Calculated properties

Q: What does r2SCAN give for the Mg2HgCdS4 (102) surface (I-42m, No. 121)?
A: The γ_surf is 0.51 J m⁻².

Task: estimate the r2SCAN+rVV10 result for beta-GeS2 (P21/c).
Answer: theoretical minimum direct energy gap 2.72 eV

Q: What does HSE06 give for Y2CrSbO7 (Imma, No. 74)?
A: The theoretical band-gap energy is 3.50 eV.

Task: estimate the r2SCAN result for tetragonal Na3PS4 (P-421c).
Answer: calculated density 2.22 g/cc, signed distance to the hull of all other phases (positive above) -46 meV atom⁻¹ and cohesion energy 3.36 eV per atom
When Na3PS4 (cubic, I-43m) is measured, the density is 2.2 g/cm³ (approximate value).

Task: estimate the r2SCAN+rVV10 result for Ac3PbC (Pm-3m, No. 221).
Answer: bulk modulus 55 GPa

Q: What does r2SCAN+rVV10 give for BiSbTeSe2 (R3m, No. 160)?
A: The static dielectric constant ε0 is 113.2.
In experiments on BiSbTeSe2 (alloy, R-3m), the static permittivity is 200 (in the basal plane, Drude-Lorentz fit of far-infrared reflectivity).

Task: estimate the r2SCAN result for Hf2CuGe4 (Cmcm, No. 63).
Answer: V/N 16.8 A^3/atom
In experiments on it, the volume is 16.57 Å³/atom (diffraction).

Q: What does phonons at Γ and the response to a field (r2SCAN+rVV10) give for CdInSbTe (Pmn21, No. 31) (temperature: 600, bands: hse06, carriers: electrons, doping: 19)?
A: The DC dielectric constant specified in the AMSET settings is 13.4 and the effective energy of the polar optical phonons is 20 meV.